triclinic niobium triselenide [P$\bar{1}$, No. 2], on the lattice of NbS3 by r2SCAN+D3(BJ) -> mean distance to the closest neighbouring atom 2.523 Å, average Se-site bond length (first coordination sphere) 2.586 Å
hexagonal Au$_2$Ca [P6/mmm, No. 191] by OFR2 -> atomic volume 22 Å³/atom [measured: Au2Ca (Imma): volume = 21.88 Å³/atom (diffraction)]
tetragonal zirconium titanate [P$\bar{4}$2$_1$m, No. 113] by PBEsol -> minimum optical phonon frequency ω$_{min}$ at the Γ point (imaginary modes negative) 75.44 cm^-1, orientationally averaged electronic relative permittivity ε$_r$,∞ 6.378, n$_{avg}$ (long-wavelength limit, mean over directions) 2.526, linear birefringence (e-ray index minus o-ray index) 0.147 [measured: ZrTiO4 (Pbcn): refractive index = 2.2 (film, at 500 nm)]
monoclinic Ge$_4$NiPd$_3$ [Pm, No. 6] by BEEF-vdW -> electronic density of states near the Fermi level (within about 0.2 eV) 0.326 states/eV per atom
Mg2LaSmCu4 [P-6m2] by LDA -> electronic density of states near the Fermi level (within about 0.2 eV) 2.108 states/eV per atom, spin polarisation of the electronic states near the Fermi level 73.27 %, largest on-site spin moment 5.541 Bohr magnetons
Sr2Nb2O7 [Cmc21], -1% uniaxial strain along [100] by PBEsol -> atomic volume 14 Å³/atom [measured: unstrained Sr2Nb2O7 (Cmc21): volume = 13.58 Å³/atom (diffraction)]
hexagonal GeTi$_5$ [P$\bar{6}$2m, No. 189] by r2SCAN+rVV10 -> atomic volume 16 Å³/atom
hexagonal lead telluride [P6$_3$/mmc, No. 194], started as NiAs type by PBE0 -> computed E$_g$ 1.0 eV [measured: PbTe (Fm-3m): band gap = 0.31 eV (direct)]
trigonal FGaS [P3m1, No. 156], at 2 GPa by HSE06+D3 -> computed E$_g$ 4.7 eV
HfVPd10 [C2/m] by PBEsol -> atomic volume 15 Å³/atom
orthorhombic Ca$_3$In [Cmcm, No. 63] by r²SCAN -> atomic volume 36 Å³/atom
tetragonal Co$_3$NbSi$_5$ [I$\bar{4}$m2, No. 119] by r²SCAN -> computed E$_g$ 0.0 eV
Y4SnPTe2 [Cmmm], P2/m order with 62% unlike pairs by HSE06 -> computed E$_g$ 0.0 eV
orthorhombic Co$_6$FePt [Cmmm, No. 65] by PET-OMat-S (machine-learned potential) -> minimum optical phonon frequency ω$_{min}$ at the Γ point (imaginary modes negative) 87.46 cm^-1
Zn5HgS4Se2 [P3m1] by r²SCAN -> formation enthalpy -0.8 eV per atom
SnGeSe2 [P4/mmm] by SevenNet-l3i5 (machine-learned potential) -> elastic constant C$_{44}$ 16.38 GPa, ν (Hill average) 0.274, longitudinal sound velocity v$_l$ (polycrystalline) 4.011 km/s, S-wave velocity of the polycrystalline material 2.237 km/s, θ$_D$ from the mean sound velocity 251.9 K
trigonal CoNi$_2$Si$_4$V$_2$ [P3m1, No. 156] by SCAN+rVV10 -> formation enthalpy -0.2 eV per atom
orthorhombic Ag$_3$Au$_4$ [Immm, No. 71] by r²SCAN -> atomic volume 17 Å³/atom
orthorhombic FeMnNi$_5$Pd [Amm2, No. 38] by PBEsol -> longitudinal sound velocity v$_l$ (polycrystalline) 6.113 km/s, S-wave velocity of the polycrystalline material 3.321 km/s, θ$_D$ from the mean sound velocity 491.0 K
Nb6Pd3Au [Amm2] by r²SCAN (remark: doubtful) -> electronic density of states near the Fermi level (within about 0.2 eV) 0.758 states/eV per atom
orthorhombic In$_2$MoO$_8$Sb [Cmmm, No. 65] by r²SCAN -> cell length a 6.665 Å, lattice constant b 6.860 Å, lattice parameter c 6.410 Å, theoretical density 6.519 g/cm^3, mean distance to the closest neighbouring atom 1.989 Å
rhombohedral Mn$_2$MoN [R3m, No. 160] by N12 -> electronic density of states near the Fermi level (within about 0.2 eV) 1.093 states/eV per atom, average v$_F$ 2.447 10⁵ m/s, spin polarisation of the electronic states near the Fermi level -6.40 %, largest on-site spin moment 1.134 Bohr magnetons, ΔE (vs. P$\bar{6}$m2 phase) 38.91 meV per atom
tetragonal Pd$_4$Sb$_4$Zr$_3$ [I$\bar{4}$2m, No. 121] by HSE06 -> computed E$_g$ 1.0 eV
trigonal Co$_3$Pt$_2$ [P$\bar{3}$m1, No. 164], +1.5% biaxial strain in the (0001) plane, other dimensions held by PBEsol (remark: doubtful) -> electronic density of states near the Fermi level (within about 0.2 eV) 1.029 states/eV per atom, spin polarisation of the electronic states near the Fermi level -38.68 %, energy relative to the unstrained structure 10.66 meV per atom